Relaxed structures from a DFT study of interstitial Ta in YOF (R-3m)

They can include metastable forms and reference structures, such as a clean host or a free molecule. Learned potentials proposed many of the starting structures, and made any amorphous part.

A periodic cell (F22O22TaY22, charge +5), relaxed in r2SCAN with forces of up to 0.13 eV/Å left:
67
Lattice="7.5924 -6.5752 0 -7.5924 -2.1917 6.2998 -1.8981 -7.6711 -6.2998" pbc="T T T"
F 0.002 -8.702 -5.649
Y 1.741 -9.948 -4.992
Y 3.783 -13.119 -4.516
Y -1.88 -9.87 -4.527
O 3.791 -10.526 -4.115
O 0.097 -10.896 -3.983
O -1.863 -7.619 -3.998
Ta 3.798 -8.766 -3.149
O -0.001 -13.112 -2.315
O -1.855 -9.853 -2.309
O 0.095 -6.578 -2.333
O -3.788 -6.457 -2.321
O -5.717 -9.862 -2.242
O 2.28 -9.651 -2.177
O 5.336 -9.653 -2.208
O 3.804 -7.005 -2.186
Y -3.785 -10.962 -1.84
Y 0.025 -10.942 -1.772
Y -5.756 -7.664 -1.776
Y -1.864 -7.667 -1.805
Y 0.029 -4.384 -1.711
Y 3.806 -11.145 -1.312
Y 1.739 -7.565 -1.348
Y 5.853 -7.586 -1.311
F -3.788 -8.627 -0.879
F -1.821 -12.073 -0.842
F 0.015 -8.809 -0.695
F -7.663 -8.749 -0.723
F -1.816 -5.462 -0.678
F 1.958 -5.448 -0.671
F 0.002 -2.255 -0.653
F 1.843 -12.022 -0.647
F 3.835 -8.779 -0.369
F -3.833 -10.947 0.364
F -1.841 -7.704 0.644
F -1.955 -14.277 0.668
F -0.013 -10.915 0.69
F -5.774 -7.688 0.675
F 0.073 -4.401 0.719
F 3.853 -4.404 0.682
F 1.823 -7.653 0.838
F 5.784 -7.58 0.87
F -3.802 -4.523 0.876
Y -1.737 -12.159 1.344
Y -3.804 -8.582 1.309
Y -7.621 -8.765 1.707
Y -0.021 -8.784 1.768
Y 3.788 -8.764 1.836
Y -5.726 -5.483 1.802
Y -1.834 -5.487 1.772
Y 1.902 -5.471 1.781
O -5.332 -10.073 2.205
O -2.279 -10.075 2.173
O -1.872 -3.289 2.238
O 1.858 -9.873 2.306
O -3.803 -6.694 2.317
O -7.685 -6.57 2.329
O 0.004 -6.614 2.311
O 3.813 -6.553 2.307
O -0.094 -8.83 3.979
O -5.727 -5.532 3.994
O -1.913 -5.503 3.989
Y -3.782 -6.608 4.512
Y -0.001 -6.584 4.514
Y -5.71 -3.28 4.523
F -3.884 -4.475 5.426
F -1.95 -7.65 5.614

A periodic cell (F22O22TaY22, charge +5), relaxed in r2SCAN with forces of up to 0.20 eV/Å left:
67
Lattice="7.5924 -6.5752 0 -7.5924 -2.1917 6.2998 -1.8981 -7.6711 -6.2998" pbc="T T T"
F 0.084 -8.636 -5.623
Y 1.805 -9.905 -4.917
Y 3.758 -13.176 -4.553
Y -1.87 -9.887 -4.551
O 0.095 -10.889 -4.016
O 3.808 -10.479 -3.974
O -1.909 -7.658 -4.032
O 2.326 -7.935 -3.928
Ta 3.8 -8.806 -2.849
O 0 -6.515 -2.377
O 0.023 -13.097 -2.339
O -5.696 -9.875 -2.296
O -1.859 -9.876 -2.319
O -3.82 -6.552 -2.35
O 2.188 -9.738 -2.109
O 5.434 -9.731 -2.096
O 3.806 -6.908 -2.121
Y -3.784 -10.967 -1.85
Y 0.05 -10.933 -1.786
Y -5.765 -7.71 -1.787
Y -1.901 -7.713 -1.814
Y -0.047 -4.318 -1.742
Y 1.641 -7.476 -1.446
Y 5.96 -7.511 -1.409
Y 3.79 -11.283 -1.336
F -1.806 -12.077 -0.828
F -3.801 -8.647 -0.801
F -7.669 -8.72 -0.735
F -0.019 -8.749 -0.739
F -1.856 -5.569 -0.658
F 1.916 -5.418 -0.68
F 0.071 -2.167 -0.658
F 1.842 -12.115 -0.613
F 3.804 -8.795 -0.555
F -3.795 -10.952 0.379
F -1.99 -14.24 0.698
F -0.047 -10.852 0.664
F -5.781 -7.782 0.737
F -1.844 -7.789 0.707
F 1.841 -7.655 0.747
F 0.036 -4.372 0.666
F 3.894 -4.381 0.688
F 5.743 -7.615 0.777
F -3.8 -4.504 0.831
Y -1.806 -12.079 1.377
Y -3.803 -8.661 1.427
Y -7.712 -8.702 1.669
Y 0.046 -8.749 1.728
Y 1.917 -5.441 1.746
Y 3.803 -8.784 1.758
Y -5.733 -5.502 1.796
Y -1.847 -5.498 1.761
O -1.873 -3.293 2.218
O 1.893 -9.88 2.272
O -3.808 -6.681 2.306
O 0.033 -6.573 2.27
O 3.792 -6.587 2.269
O -7.706 -6.513 2.29
O -2.299 -10.114 2.36
O -0.002 -8.77 3.935
O -5.734 -5.522 3.994
O -1.909 -5.498 3.98
Y -3.787 -6.608 4.511
Y 0.026 -6.537 4.484
Y -5.661 -3.288 4.506
F -3.865 -4.466 5.47
F -1.89 -7.631 5.603

A periodic cell (F22O22TaY22, charge +4, atomic moments summing to 0.8 μB), relaxed in r2SCAN with forces of up to 0.18 eV/Å left:
67
Lattice="7.5924 -6.5752 0 -7.5924 -2.1917 6.2998 -1.8981 -7.6711 -6.2998" pbc="T T T"
F -0.002 -8.728 -5.636
Y 1.701 -9.986 -4.859
Y 3.781 -13.125 -4.533
Y -1.917 -9.87 -4.533
O 0.004 -10.951 -3.999
O 3.753 -10.656 -4.046
O -1.888 -7.646 -4.018
Ta 3.796 -8.767 -3.15
O 0.006 -13.125 -2.312
O -5.698 -9.87 -2.274
O -1.874 -9.863 -2.294
O 2.132 -9.759 -2.276
O 3.842 -6.877 -2.256
O 0.044 -6.575 -2.332
O -3.799 -6.543 -2.321
O 5.425 -9.676 -2.248
Y -3.787 -10.957 -1.777
Y 0.027 -10.947 -1.763
Y -5.742 -7.687 -1.772
Y -1.881 -7.68 -1.793
Y 0.01 -4.37 -1.72
Y 1.755 -7.602 -1.486
Y 3.776 -11.157 -1.448
Y 5.895 -7.546 -1.444
F -1.825 -12.066 -0.758
F -3.796 -8.678 -0.782
F 1.857 -12.06 -0.65
F 0.001 -8.796 -0.691
F -7.616 -8.746 -0.695
F -1.853 -5.465 -0.712
F 1.921 -5.465 -0.704
F 0.006 -2.229 -0.667
F 3.76 -8.797 -0.553
F -3.756 -10.928 0.548
F -1.854 -7.667 0.648
F -1.919 -14.26 0.7
F 0.001 -10.929 0.688
F -5.737 -7.685 0.71
F 0.026 -4.403 0.69
F 3.814 -4.42 0.673
F 1.828 -7.66 0.755
F 5.729 -7.612 0.772
F -3.795 -4.472 0.778
Y -3.774 -8.569 1.444
Y -1.753 -12.124 1.483
Y -7.601 -8.78 1.716
Y -0.024 -8.778 1.76
Y 3.79 -8.769 1.773
Y -5.709 -5.47 1.789
Y -1.848 -5.464 1.769
Y 1.881 -5.501 1.759
O -5.421 -10.05 2.245
O -2.132 -9.968 2.275
O 1.876 -9.863 2.29
O -7.634 -6.575 2.329
O -3.791 -6.608 2.316
O -0.003 -6.6 2.308
O 3.801 -6.573 2.287
O -1.892 -3.281 2.269
O -0.001 -8.774 3.995
O -5.702 -5.504 4.014
O -1.9 -5.482 4.009
Y -3.778 -6.601 4.529
Y 0.02 -6.553 4.537
Y -5.673 -3.28 4.529
F -3.829 -4.442 5.525
F -1.914 -7.634 5.623
